Simulation summary

Formula	Symmetry	Case	Theory	Remark	V/N [Å³/atom]	measured
NbRu5NiAl5	I-4m2, no. 119	-	DFT (r2SCAN)	-	13.5	-
Ti6CrWFe4	I4/mmm, no. 139	-	PET-OMat-S (machine-learned potential)	-	13.7	-
Ru9Ni	P-6m2, no. 187	-1.2% equibiaxial strain in (0001)	PET-OMat-S (machine-learned potential)	-	13.3	-
Au3InBi	P3m1, no. 156	+1% equibiaxial strain in (0001)	WC	-	23.0	-
IrCoAl2	P4/mmm, no. 123	-	DFT (PBEsol)	-	12.4	-
Ag7Al	Pmmm, no. 47	-	GFN1-xTB (tight binding)	doubtful: it relaxed to a cell whose proportions differ from the given one's by over 8%	18.5	-
Ti2V2Si2C	Cm, no. 8	at a pressure of 3 GPa	DFT (r2SCAN)	-	13.0	-
CsCdIrCl6	P312, no. 149	-	DFT (r2SCAN)	-	32.0	-
WGaI6	F-43m	-	DFT (r2SCAN)	-	42.7	-
MnTaMoIr	P4/nmm, no. 129	-	DFT (PBEsol)	-	14.8	-
ordered AlSb0.5P0.5	I-42d, no. 122	at a pressure of 1 GPa	hybrid DFT (HSE06)	-	25.4	-
C5H4N2O3Se2	P-1, no. 2	at a pressure of 3 GPa	rVV10	-	10.5	-
HfTi2N2	Immm	-	optB88-vdW	-	12.4	-
V2Mn3CoSn2	R3m, no. 160	-	optB88-vdW	-	13.4	-
LiNbPt2	P4/mmm, no. 123	-	PET-OMAD-S (machine-learned potential)	-	14.3	-
Np3Se4	I-43d, no. 220	+2.4% [001] uniaxial strain	MACE-MPA-0 (machine-learned potential)	-	23.8	unstrained Np3Se4 (I-43d): volume 24.56 Å³/atom (diffraction)
TlPb2F5	I4/mmm, no. 139	-	vdW-DF3-opt2	-	18.4	-
YCuNiGe2	I-4m2, no. 119	-	SCAN+rVV10	-	15.8	-
Ta4VFe3	I4/mmm	-	MACE-MPA-0 (machine-learned potential)	-	14.7	-
2H-SiC	P63mc	started as wurtzite	PBEsol+D3(BJ)	-	10.2	volume 10.34 Å³/atom (diffraction)
RbNaPo	P4/nmm, no. 129	-	PET-MAD-S 1.6 (machine-learned potential)	-	39.4	-
Al5Ga2P6As	R3m, no. 160	at a pressure of 1 GPa	hybrid DFT (HSE06)	-	20.5	-
Ti6Al2C	Fm-3m	-	SevenNet-0 (machine-learned potential)	-	15.5	-
Hg3Zn3Se4Te2	Cm, no. 8	-1.6% equibiaxial strain in (100)	DFT (PBEsol)	-	27.0	-
Mg2PdAl	P4/mmm, no. 123	-3.6% [100] uniaxial strain	LAK	-	17.2	-
MgPd6Al	P4/mmm, no. 123	-	DFT (PBEsol)	-	14.6	-
ordered Hf0.125Zr0.875	Immm, no. 71	+1.2% equibiaxial strain in (100)	DFT (r2SCAN)	-	23.5	-
Ti5MoSi2	P-4m2, no. 115	-	PET-OMat-S (machine-learned potential)	-	15.3	-
ScV2	P6/mmm	-	DFT-LDA	-	15.3	-
LiGaC4N4	P-43m	-	PET-OMAD-S+D3(BJ) (machine-learned potential)	-	20.3	-
AlTe	C2/m, no. 12	-	PET-MAD-S 1.6+D3(BJ) (machine-learned potential)	-	31.6	-
Th3P4-type La3Te4	-	-	DFT (r2SCAN)	-	32.8	volume 31.88 Å³/atom (diffraction)